Hf3 S4 Te2 in No. 12 (+2% biaxial strain in the (100) plane) was studied in rVV10 (remark: without LO-TO splitting), where its top zone-centre optical mode equals 307 cm-1.
As1 Ga2 N1 in No. 156 (+1.5% biaxial strain in the (11-20) plane, other dimensions held) was studied in r2SCAN meta-GGA (remark: without LO-TO splitting), where its top zone-centre optical mode equals 604 cm-1.
Within rVV10, MgMoSe4 in C2/c (+3% biaxial strain in the (010) plane, other dimensions held) (remark: without LO-TO splitting) is found to have a top zone-centre optical mode of 312 cm-1.
Al5 As4 P1 in No. 119 was studied in GFN1-xTB (tight binding) (remark: without LO-TO splitting), where its top zone-centre optical mode equals 411 cm-1.
Within DFT (PBEsol), Y₃Ni₂Au intermetallic in No. 123 (remark: without LO-TO splitting) is found to have a top zone-centre optical mode of 180 cm-1.
C1 Hf2 N2 Nb2 in No. 44 was studied in DFT (PBEsol) (remark: without LO-TO splitting), where its top zone-centre optical mode equals 632 cm-1.
SrCaAuAg intermetallic in No. 216 was studied in HSE06 hybrid DFT (remark: without LO-TO splitting), where its top zone-centre optical mode equals 162 cm-1.
Within DFT (PBEsol), the lanthanum copper iridium phosphide LaCuIrP₂ in No. 119 (remark: without LO-TO splitting) is found to have a top zone-centre optical mode of 305 cm-1.
3R-MoS2 in R3m (+1.5% uniaxial strain along [11-20]) was studied in SevenNet-0+D3(BJ) (machine-learned potential) (remark: without LO-TO splitting), where its top zone-centre optical mode equals 420 cm-1. Measurements on unstrained MoS2 (P63/mmc) find a highest zone-centre phonon of 470 cm⁻¹ (300 K, infrared reflectivity).
Within DFT (PBEsol), the copper aluminum sulfide CuAlS₂ in No. 194 (remark: without LO-TO splitting) is found to have a top zone-centre optical mode of 498 cm-1. As measured, CuAlS2 (I-42d) has a highest zone-centre phonon of 446 cm⁻¹ (single crystal, 300 K, Raman scattering).
Within DFT (PBEsol), the zirconium vanadium boride ZrV₃B₈ in No. 191 (remark: without LO-TO splitting) is found to have a top zone-centre optical mode of 888 cm-1.
Within HSEsol, As1 In4 N3 in No. 25 (remark: without LO-TO splitting) is found to have a top zone-centre optical mode of 559 cm-1.